1. TaWMo (space group Fmm2): DFT-PBEsol lattice parameter along the a axis 3.174 Å, cell length b 4.531 Å, lattice parameter c 13.41 Å, mass density 15.87 g/cm^3, mean nearest-neighbour distance 2.711 Å, minimum atomic pair distance r_min 2.687 Å
2. FeNiB(010) surface (space group Ima2, orthorhombic), 7.5 Å thick layer: DFT-PBEsol mean nearest-neighbour distance 2.032 Å, film thickness (nucleus to nucleus) 6.522 Å, minimum atomic pair distance r_min 1.922 Å
3. InB2N3, neutral N vacancy in a sheet, 24-atom cell: DFT (LDA) thickness between the outermost atoms 1.230 Å, avg. 1NN radial relaxation around the defect (+ outward, − inward) 0.340 Å, max. displacement of host atoms 1.063 Å
4. B1 lanthanum monotelluride, Sc_La, 1 out of 16: DFT-PBE lattice parameter along the a axis 6.457 Å, average bond length at the dopant site (6 nearest neighbors) 3.083 Å, lattice volume change on a per-atom basis -1.426 %
5. L10 NiPt (space group P4/mmm): DFT-PBE total magnetic moment per atom 0.55 Bohr magnetons per atom; vs measured: Ni0.5Pt0.5 (alloy, Fm-3m): saturation moment per atom = 0.22 μB (average moment per atom)
6. ScZnInO4 (space group R3m, rhombohedral), Ti_Sc, 1 out of 4: DFT-PBE (remark: doubtful) total spin magnetic moment of the cell 0.250 μB, maximum atom-resolved spin moment 0.077 μB
7. La4S3Te3 (space group Cm, monoclinic), Sb_Te (site 3 of 3), 1 out of 9: r2SCAN0+D4 (remark: doubtful) calculated largest energy gap near the Fermi level 1.233 eV
8. Sn3Si5 (space group P-43m, cubic), neutral Li_i, supercell of 32 atoms: DFT-r2SCAN calculated largest energy gap near the Fermi level 0.654 eV, calculated energy gap between occupied and unoccupied states 0.000 eV
9. Au3In, film with its surfaces parallel to the (100) planes, approximately 7 Å thick: DFT-PBEsol lattice parameter along the a axis 5.138 Å, cell length b 5.903 Å, mean nearest-neighbour distance 2.905 Å, thickness between the outermost atoms 5.061 Å
10. VSiC2 (space group P3m1): MACE-MPA-0 (machine-learned potential) elastic stiffness constant C44 42.88 GPa
11. β-gallium sesquioxide(100) surface (space group C2/m, monoclinic), 11.9 Å thick layer: GLLB-SC calculated band gap 4.62 eV; vs measured: bulk Ga2O3 (β, C2/m): optical gap = 4.7 eV (single crystal, (100) face, UV transmission)
12. BiSbSeTe2, neutral V_Sb in a sheet, supercell of 35 atoms: PBE+D3(BJ) work function 5.24 eV
13. vanadium oxymonochloride (space group Pmmn, orthorhombic), two-dimensional (2D) nanosheet, N = 2 layers: PBE+D3(BJ) mean nearest-neighbour distance 2.081 Å
14. chromic fluoride (space group R-3c, rhombohedral): DFT-PBEsol maximum atom-resolved spin moment 2.819 μB; vs measured: ordered moment = 3 μB (for Cr, 4.2 K)
15. NbSnS2 (space group P63/mmc, hexagonal), N_S, 1 out of 16: DFT-PBEsol lattice parameter along the a axis 3.282 Å, lattice parameter c 17.23 Å, average bond length at the dopant site (3 nearest neighbors) 2.128 Å, lattice volume change on a per-atom basis -1.353 %
16. cristobalite-type boron orthophosphate, neutral B_i, supercell of 30 atoms: SCAN total spin magnetic moment of the cell 1 μB, maximum atom-resolved spin moment 0.361 μB
17. W, (111) film, about 7 Å thick, with Ti for the outermost W: DFT-PBEsol mean nearest-neighbour distance 2.615 Å, thickness between the outermost atoms 6.155 Å, d_NN between a substituted site and the rest of the film 2.647 Å
18. MnCoSn(11-20) surface (space group P63/mmc, hexagonal), 8.6 Å thick layer: DFT-PBEsol DOS near E_F (about ±0.2 eV) 0.808 states/eV per atom, degree of spin polarisation around E_F -3.07 %, maximum atom-resolved spin moment 3.246 μB
19. Na8Tl2Cl7FBr2 (space group Pm, monoclinic): BLYP calculated band gap 3.12 eV
20. alpha-quartz silicon(IV) oxide(0001) surface, 9.2 Å thick layer: Vashishta (force field) E_surf 0.35 J/m²; vs measured: SiO2 (quartz, P3121): mean surface energy = 0.78 J/m² (powder)
21. t-zirconium(IV) oxide(100) surface, 10.8 Å thick layer: DFT-PBEsol electron affinity (EA) 2.36 eV; vs measured: ZrO2 (phase not stated): electron affinity = 2.07 eV
22. AgNO2 (space group Imm2), sheet, 1 layer: PBE0@PBE calculated band gap 3.29 eV
23. Sc2InGaO6 (space group R3, rhombohedral), neutral V_Sc (site 2 of 2), supercell of 40 atoms: DFT-PBEsol calculated largest energy gap near the Fermi level 2.809 eV, calculated energy gap between occupied and unoccupied states 0.095 eV
24. indium metal, film with its surfaces parallel to the (001) planes, roughly 13 Å in thickness, outermost In sites occupied by Ti: DFT-PBEsol (remark: doubtful) DOS near E_F (about ±0.2 eV) 1.272 states/eV per atom
25. VSe2 (space group P-3m1), sheet, 4 layers: DFT (LDA) (remark: not the ground state; doubtful) work function 5.31 eV; vs measured: VSe2 (P-3m1): work function = 5 eV (film, 1 layer, 300 K, synchrotron photoemission)
26. CoPt2NiAl4 (space group Amm2, orthorhombic), neutral Co_Al (site 1 of 2), biaxially strained by +1.5% in the (001) plane (ordered-cell indices), supercell of 32 atoms, chemical potentials of the pure elements: DFT-r2SCAN (remark: doubtful: it includes the strain energy of another functional's geometry) ΔE_f 0.68 eV
27. WMoS3Te (space group P3m1, trigonal): PBE+D3(BJ) lattice parameter along the a axis 3.232 Å, lattice parameter c 24.98 Å
28. TiPdAlAs (space group Pmn21): DFT-PBE enthalpy of formation -0.52 eV atom⁻¹
29. TaNb3 (space group Fm-3m): WC DOS near E_F (about ±0.4 eV) 1.394 states/eV per atom
30. Zn3SiGe2S9, two-dimensional (2D) nanosheet: DFT (LDA) (remark: doubtful) work function 6.68 eV
31. Zn3InAlO6 (space group R3m, rhombohedral), neutral V_O (site 6 of 6), pure-element reservoirs, 33-atom supercell: DFT-r2SCAN ΔE_f 4.56 eV
32. nickel antimonide sulfide (space group P213, cubic): LAK DOS near E_F (about ±0.4 eV) 0.447 states/eV per atom